First-principles data

ordered Ge0.5Si0.5O2 (Cmmm), +2% (001) biaxial strain | DFT (PBEsol) (remark: without LO-TO splitting) | top zone-centre optical mode: 835 1/cm
Ti-Mo-Re compound TiMoRe2 (Fm-3m) | WC | near-Fermi-level density of states (DOS, window half-width ≈ 0.2 eV): 0.400 states/eV per atom | average band velocity magnitude at E_F: 4.098 10⁵ m/s
calcite-type iron(II) carbonate, non-spin-polarized | rVV10 (remark: doubtful: it includes the strain energy of another functional's geometry) | energy relative to the ferromagnetically initialized state: 468.7 meV per Fe atom
tungsten chromium aluminum carbide (WCr3Al2C2) (P3m1) | DFT (PBE) (remark: doubtful: it includes the strain energy of another functional's geometry) | formation energy: -0.15 eV atom⁻¹
TiCrC2 (P4/mmm) | DFT (PBE) (remark: doubtful) | frequency of the lowest Γ-point optical mode (negative values denote imaginary frequencies): 224.1 1/cm
Cr3C2N (P-62m), -0.8% (0001) biaxial strain | DFT (PBE) (remark: doubtful) | ε_zz (z normal to the (0001) plane): 0.324 %
ordered Cd0.5Zn0.5S0.75Se0.25 (P3m1) | Stillinger-Weber (force field) (remark: without LO-TO splitting) | top zone-centre optical mode: 431 1/cm
PbZnSeTe (R3m) | PET-MAD-S 1.6 (machine-learned potential) | average volume per atom: 29.1 Å^3/atom
monoclinic barium bismuth oxide (C2/m), uniaxial strain ∥ [010]: +1% | DFT (PBE) | average volume per atom: 17.1 Å^3/atom [experiment: unstrained BaBiO3 (C2/m): volume 16.35 Å³/atom (diffraction)]
LaAu3SiAl (P2/m), -1.5% uniaxial strain along [100] | DFT (PBEsol) | average volume per atom: 18.9 Å^3/atom
perovskite SrVO3, -1.5% (110) biaxial strain | DFT (LDA) (remark: doubtful) | net magnetization: 0.04 Bohr magnetons per atom
silicon(IV) oxide (P6222), -2.4% (0001) biaxial strain | PET-OMAD-S (machine-learned potential) | average volume per atom: 13.6 Å^3/atom [experiment: unstrained SiO2 (P6222): volume 13.23 Å³/atom (diffraction)]
GaAlP2 (P-4m2), -0.75% uniaxial strain along [001] | DFT (PBEsol) | average volume per atom: 20.2 Å^3/atom
Co-Cu compound Co5Cu (P-3m1), +0.8% (0001) biaxial strain | MACE-MPA-0 (machine-learned potential) | strain energy: 1.781 meV per atom | mean in-plane stress σ_∥ (positive = tensile): 3.153 GPa
ordered Hf0.5Ti0.5S2 (Pc) | DFT (PBE) | harmonic mean of the directional hole effective masses: 0.395 mₑ
AlVAs2Br2 (I-4m2), +3% (001) biaxial strain | DFT (PBE) (remark: doubtful) | near-Fermi-level density of states (DOS, window half-width ≈ 0.2 eV): 1.104 states/eV per atom
tantalum zirconium nitride (Ta2ZrN3) (P-6m2) | DFT (PBEsol) | near-Fermi-level density of states (DOS, window half-width ≈ 0.4 eV): 0.367 states/eV per atom
NiAs-type SnCu (P63/mmc), uniaxial strain ∥ [0001]: -3% | DFT (LDA) (remark: without LO-TO splitting) | top zone-centre optical mode: 304 1/cm
Cd2TeSe (Cm), -3% uniaxial strain along [010] | vdW-DF-cx | effective mass of electrons: 0.06 mₑ
scandium orthotantalate (Pc) | SevenNet-0 (machine-learned potential) | average volume per atom: 11.2 Å^3/atom
Mg2STe (P3m1) | PET-OMAD-S (machine-learned potential) | average volume per atom: 27.5 Å^3/atom
potassium scandium tin oxide (KScSn2O6) (Amm2) | DFT (PBE) | effective mass of electrons: 0.22 mₑ
Sc2O2Se (I4/mmm) | LDA (VWN) | effective mass of electrons: 3.21 mₑ
Al2NP (P3m1), uniaxial strain ∥ [1-100]: +1.2% | PET-OMAD-S (machine-learned potential) | frequency of the lowest Γ-point optical mode (negative values denote imaginary frequencies): 141.1 1/cm